Calculated properties

rhombohedral CaMn2ZrO6 (space group R3); r²SCAN+U; average partial charge on calcium by Bader partitioning 1.61 e; average partial charge on manganese by Bader partitioning 1.78 e; average partial charge on zirconium by Bader partitioning 2.63 e; average partial charge on oxygen by Bader partitioning -1.30 e
RbTl2BSe3 (space group P21/m); r²SCAN+rVV10; effective mass of holes at an angle of 14° to [10−1] 0.31 mₑ; hole effective mass along b 0.96 mₑ; valence-band hole effective mass at an angle of 23° to the reciprocal axis a* 2.9 mₑ
orthorhombic NbWB2 (space group Amm2); r2SCAN; average interband ε₂ between 800 and 2500 nm 34
Ag6Si2O7 (space group P2/c); r2SCAN; cell volume per atom 13 Å³ per atom [experiment: volume = 13.57 Å³/atom (diffraction)]